Computed values

[GFN1-xTB (tight binding)] CrTi2VC4 [C2/m], ε_biax = -0.8% in the (100) plane: volume = 8.5 Å³ per atom
[GGA-PBEsol] Si8C7Ge [Pm], ε_biax = +2% in the (100) plane: volume = 11.7 Å³ per atom
[SevenNet-0 (machine-learned potential)] Pb2STe [C2/m], chemically ordered, R-3m: volume = 31.2 Å³ per atom
[GGA-PBE] MgTe3 [P-42_1m]: elastic constant C13 = 3.62 GPa, elastic constant C33 = 10.57 GPa, elastic constant C44 = 0.97 GPa, Poisson's ratio (Hill average) = 0.278
[DFT-LDA] ZnCl2 [Pna21]: volume = 22.1 Å³ per atom; vs expt.: ZnCl2 (P21/c): volume = 25.10 Å³/atom (diffraction)
[GGA-PBE] VSe2 (vanadium diselenide), sheet, -1% uniaxial strain along the shortest lattice vector (remark: not the ground state): work function = 5.00 eV
[GW (G0W0 from PBEsol)] wurtzite MgTe [P63mc], +2.4% uniaxial strain along [0001]: theoretical smallest direct gap = 3.381 eV; vs expt.: unstrained MgTe (β, wurtzite, P63mc): band gap = 3.49 eV (direct)
[GGA-PBE] Mn3SnC [Pm-3m]: formation energy = -0.06 eV per atom
[HSE06 hybrid DFT] InScNP [P3m1]: theoretical smallest direct gap = 1.632 eV
[DFT-LDA] Ni6BAs2 [P-62m]: formation energy = -0.33 eV per atom
[GGA-PBEsol] LaCo2As2 [I4/mmm], +3% biaxial strain in the (001) plane: volume = 17.0 Å³ per atom; vs expt.: unstrained LaCo2As2 (I4/mmm): volume = 17.21 Å³/atom (298 K, diffraction)
[GGA-PBEsol] monoclinic cesium dihydrogen phosphate [P2_1/m], uniaxial strain ∥ [001]: -4.5%: volume = 14.2 Å³ per atom; vs expt.: unstrained CsH2PO4 (P21/m): volume = 14.67 Å³/atom (diffraction)
[r2SCAN meta-GGA] Al4SbAs3 [P-43m], ε_biax = +0.75% in the (001) plane: volume = 24.6 Å³ per atom
[GGA-PBE] ZrTiP2Cl2, sheet, in-plane εxx = εyy = +2% (remark: doubtful): electron affinity = 5.60 eV
[GGA-PBE] Y2Al2BN5 [R3m], on the lattice of Sc2Al2BN5: electron effective mass = 0.27 electron masses
[GFN1-xTB (tight binding)] In3PAs2 [P3m1]: elastic constant C44 = 14.04 GPa, Poisson's ratio (Hill average) = 0.367, Vickers hardness (empirical estimate) = 2.523 GPa, longitudinal speed of sound in a polycrystal = 3.884 km/s, transverse speed of sound in a polycrystal = 1.778 km/s, elastic Debye temperature = 197.6 K
[WC] Cd2AsCl [R3m], ε_biax = +1.6% in the (0001) plane: energy relative to the unstrained cell = 4.392 meV/atom, mean in-plane stress, positive in tension = 1.549 GPa
[GGA-PBEsol] SrPbTi2O6 [I4mm]: volume = 12.1 Å³ per atom
[MACE-MPA-0 (machine-learned potential)] MoRuN2 [C2/c]: shear modulus (Hill average) = 125.0 GPa, Young's modulus (Hill average) = 333.2 GPa, highest zone-centre vibration of the computed cell = 476.7 cm⁻¹, Poisson's ratio (Hill average) = 0.333, longitudinal speed of sound in a polycrystal = 7.192 km/s, transverse speed of sound in a polycrystal = 3.599 km/s
[MACE-MPA-0 (machine-learned potential)] InGa4Sb5 [I-4] (remark: without LO-TO splitting): highest zone-center phonon = 198 cm⁻¹
[SevenNet-l3i5 (machine-learned potential)] GeSnO3 [Pm-3m], on the lattice of GeTiO3: longitudinal speed of sound in a polycrystal = 8.113 km/s, transverse speed of sound in a polycrystal = 3.677 km/s, elastic Debye temperature = 543.9 K
[GGA-PBEsol] CsRbSr2I6 [P4/mmm], at 2 GPa: electron effective mass = 0.34 electron masses
[SCAN] NbTaSi2 [Pmm2], -3% [001] uniaxial strain, lateral dimensions fixed: density of states within about 0.2 eV of the Fermi level = 0.352 states/eV per atom, mean Fermi velocity = 7.528 10⁵ m/s
[GGA-PBEsol] L12 NbRh3: formation energy = -0.55 eV per atom